DFT results

LaRe2Ni9 [R-3m]; DFT (r2SCAN); volume per atom 13 Å³ per atom
Ta₂ThZnO₈ [P2, monoclinic]; DFT (r2SCAN); volume per atom 13 Å³ per atom
MnLiAs [P4/nmm, tetragonal]; DFT-PBE; volume per atom 18 Å³ per atom [measured: volume 18.72 Å³/atom (diffraction)]
Sr₂AsBr [R3̄m, rhombohedral]; DFT-PBE; volume per atom 34 Å³ per atom
BaVS3 [Cmc21]; DFT (r2SCAN); volume per atom 23 Å³ per atom [measured: volume 21.73 Å³/atom (diffraction)]
Re₄LiO₁₂ [I4/mmm, tetragonal]; DFT (r2SCAN); volume per atom 12 Å³ per atom
Ga₆Hg₃S₁₁ [P1, triclinic]; DFT (r2SCAN); volume per atom 24 Å³ per atom
Na3(BF4)I2 [I-42m]; DFT-PBE; volume per atom 23 Å³ per atom